Q: What does HSE give for BaZnBiH (P3m1) (on the lattice of SrZnBiH)?
A: The computed band gap is 1.41 eV.

Q: What does WC give for UAsTe (P4/nmm, #129)?
A: The computed band gap is 0.00 eV.
In experiments on UAsTe (UGeTe type, I4/mmm), the band gap is 0 eV (metallic, no gap).

Task: estimate the HSE result for Sn2Cd2S3Se (Pmm2, #25).
Answer: computed band gap 1.04 eV

Q: What does DD-r2SCANH give for C6H8O4 (P1, #1) (3 GPa) (remark: doubtful: the cell's symmetry or starting geometry may have kept it from a lower structure)?
A: The computed band gap is 6.62 eV.

Task: estimate the HSE result for Tl3TeO3F3 (R3).
Answer: computed band gap 4.19 eV

Q: What does HSE give for Sc4AsTeSe3 (P-1, #2) (ordered P-1 structure with 44% unlike-atom pairs)?
A: The computed band gap is 0.00 eV.

Task: estimate the rev-vdW-DF2 result for HfVSe2Te2 (P-3m1, #164).
Answer: computed band gap 0.00 eV

Task: estimate the LDA result for C3H5NS2 (P-1, #2).
Answer: computed band gap 2.75 eV

Q: What does GGA-PBEsol give for BiPO4 (bismuth phosphate) (Cmcm, #63)?
A: The computed band gap is 2.18 eV.
When BiPO4 (P21/c) is measured, the optical gap is 3.8 eV (from a Tauc plot for an indirect gap, at an unstated temperature, by diffuse reflectance, on a powder).

Task: estimate the HSE result for Hf3Ta2C3N2 (I4/mmm, #139).
Answer: computed band gap 0.00 eV

Q: What does optB88-vdW give for S2As2O9 (P21/c, #14) (2 GPa)?
A: The computed band gap is 4.28 eV.

Task: estimate the HSE result for Y2RePt3Si4 (P-4m2, #115) (biaxial ε∥ = +1.5%, (001) plane).
Answer: computed band gap 0.00 eV

Task: estimate the PBEsol+DMFT result for Hf2Ti2Mn3Ir (Pmmm, #47) (biaxial ε∥ = +0.8%, (100) plane).
Answer: computed band gap 0.00 eV

Q: What does HSE give for beta-tin monosulfide (Cmcm, #63) (biaxial ε∥ = -2%, (010) plane)?
A: The computed band gap is 0.29 eV.
Measurements on unstrained SnS (orthorhombic distorted rocksalt) find a band gap of 1.1 eV.

Q: What does HSE give for SnPt4S7Se3 (P3m1, #156)?
A: The computed band gap is 0.48 eV.

Q: What does GGA-PBEsol give for MnBiO4 (I41/amd, #141) (90-degree spiral spin configuration) (remark: doubtful: the gap is so narrow that the bands may be crossed or inverted)?
A: The computed band gap is 0.04 eV.